| crystal | symmetry | system | observed | theory | volume [Å³ per atom] |
|---|---|---|---|---|---|
| LaYO3 | R-3 | - | - | DFT (r2SCAN) | 16 |
| SnGeSi4 | P3m1 | at 8 GPa | - | DFT (PBEsol) | 21 |
| Hf2RuZn | P4/mmm | - | - | r²SCAN+SOC | 17 |
| zinc-blende CdSe | F-43m | - | CdSe (P63mc): volume = 28.05 Å³/atom (diffraction) | DFT (r2SCAN) | 29 |